First-principles data

Al<sub>8</sub>Pt<sub>3</sub>AgRu<sub>4</sub> (I4/mmm, No. 139)
functional: r²SCAN-L
remark: doubtful: it includes the strain energy of another functional's geometry
energy of formation: -0.77 eV per atom

C6H3Cl2NO2 (P21/m)
functional: HSE06+D3(BJ)
volume: 12.9 Å³ per atom
experiment: volume = 13.26 Å³/atom (293 K, diffraction)

SnGeO<sub>4</sub> (Cmmm, No. 65), +1.2% biaxial strain in the (100) plane
functional: rigid-ion Morse (force field)
energy relative to the unstrained cell: 4.393 meV/atom
mean in-plane stress, positive in tension: 5.396 GPa

HfSn2SSe5 (P3m1)
functional: LDA
hole mass (harmonic mean over directions): 0.470 m_e

UVC2 (Pnma), +2.25% uniaxial strain along [001], other dimensions held
functional: r2SCAN
density of states within about 0.4 eV of the Fermi level: 0.956 states/eV per atom
energy relative to the unstrained cell: 8.224 meV/atom
uniaxial stress, positive in tension: 9.833 GPa

TiBi<sub>2</sub>SrO<sub>6</sub> (R3, No. 146), at 3 GPa
functional: HSE06
change in volume: -4.082 %

AlAgGeSe<sub>4</sub> (I-4, No. 82)
functional: mBEEF
hole mass (harmonic mean over directions): 1.273 m_e

Al<sub>3</sub>Ru (P6<sub>3</sub>/mmc, No. 194), +2% biaxial strain in the (11-20) plane
functional: r2SCAN
strain normal to the (11-20) plane: -1.267 %

Sn<sub>3</sub>S<sub>2</sub>Se<sub>2</sub>Te<sub>2</sub> (P3m1, No. 156)
functional: r2SCAN
remark: doubtful: it includes the strain energy of another functional's geometry
energy of formation: -0.30 eV per atom

Ni<sub>3</sub>MnSe<sub>2</sub>S<sub>2</sub> (Cmm2, No. 35), on the lattice of CoNi3Se2S2
functional: r2SCAN
density of states within about 0.2 eV of the Fermi level: 0.532 states/eV per atom

TlLi<sub>2</sub>AsS<sub>4</sub> (I-42m, No. 121), +1.5% biaxial strain in the (100) plane
functional: LDA
volume: 21.0 Å³ per atom

Rh<sub>2</sub>MnMg (R-3m, No. 166)
functional: PBEsol
bulk modulus: 166 GPa

Al<sub>2</sub>RuTi (F-43m, No. 216), +2.25% biaxial strain in the (111) plane, other dimensions held
functional: HSE06
mean electron mass: 0.38 electron masses

GaNb<sub>2</sub> (I4/mmm, No. 139)
functional: PBEsol
volume: 16.7 Å³ per atom

GaBN<sub>2</sub> (Aem2, No. 39)
functional: r²SCAN+rVV10
mean electron mass: 0.51 electron masses

FeC<sub>4</sub>O<sub>4</sub> (Ibam, No. 72), -2% uniaxial strain along [100]
functional: r²SCAN+rVV10
remark: doubtful
mean electron mass: 7.35 electron masses

CsRb2Ag3As2 (R-3m), -4.5% biaxial strain in the (0001) plane, other dimensions held
functional: BLYP
computed band gap: 1.23 eV

W2MnRu3 (P4/mmm)
functional: mBEEF
remark: not the ground state
density of states within about 0.2 eV of the Fermi level: 0.848 states/eV per atom
spin polarisation near the Fermi level: 18.44 %

Cd<sub>3</sub>LiKO<sub>4</sub> (Cm, No. 8)
functional: MACE-MPA-0+D3(BJ) (machine-learned potential)
volume: 15.3 Å³ per atom

AlMn<sub>4</sub>Ti (F-43m, No. 216)
functional: rSCAN
density of states within about 0.2 eV of the Fermi level: 1.222 states/eV per atom

Li<sub>4</sub>NCl (R-3m, No. 166), -1.5% biaxial strain in the (10-10) plane
functional: PBEsol
static permittivity: 9.2

full-Heusler AlFeCo<sub>2</sub>
functional: PBEsol
volume: 11.2 Å³ per atom

Cd<sub>2</sub>SeTe (P-4m2, No. 115)
functional: bond-order (force field)
elastic Debye temperature: 190.8 K

TaSe2 (R-3m), +1.6% biaxial strain in the (0001) plane
functional: rev-vdW-DF2
density of states within about 0.2 eV of the Fermi level: 0.586 states/eV per atom
mean Fermi velocity: 4.607 10⁵ m/s
energy relative to the unstrained cell: 4.605 meV/atom
mean in-plane stress, positive in tension: 2.149 GPa

HfCs<sub>2</sub>Br<sub>5</sub>I (I4mm, No. 107), +1% biaxial strain in the (110) plane
functional: MACE-MPA-0+D3(BJ) (machine-learned potential)
volume: 37.8 Å³ per atom

FeBaO<sub>2</sub>H (P4/mmm, No. 123)
functional: MACE-MPA-0 (machine-learned potential)
elastic constant C44: 71.98 GPa
Poisson's ratio (Hill average): 0.268
longitudinal speed of sound in a polycrystal: 5.907 km/s
transverse speed of sound in a polycrystal: 3.324 km/s
elastic Debye temperature: 469.6 K

Mn<sub>2</sub>BeMgTe<sub>4</sub> (Cm, No. 8), +3% uniaxial strain along [010]
functional: r²SCAN50
computed band gap: 4.90 eV

Al<sub>4</sub>Pt<sub>2</sub>NiRh (Imm2, No. 44)
functional: PBEsol
remark: without LO-TO splitting
top optical phonon: 377 cm⁻¹

Al<sub>3</sub>ZnAsTe<sub>4</sub> (P1, No. 1)
functional: PET-OMAD-S (machine-learned potential)
energy of formation: -0.40 eV per atom

C<sub>5</sub>H<sub>3</sub>Cl<sub>2</sub>HgI<sub>2</sub>N (C2/c, No. 15)
functional: rVV10
volume: 19.1 Å³ per atom
experiment: volume = 19.44 Å³/atom (110 K, diffraction)

Bi<sub>2</sub>InTe<sub>4</sub> (R-3m, No. 166), R-3m order with 20% unlike pairs
functional: r²SCAN+D3(BJ)
volume: 33.4 Å³ per atom

AgHF<sub>2</sub> (silver hydrogen difluoride) (P6<sub>3</sub>/mmc, No. 194), +1.6% biaxial strain in the (0001) plane
functional: r2SCAN
remark: doubtful
hole mass (harmonic mean over directions): 5.185 m_e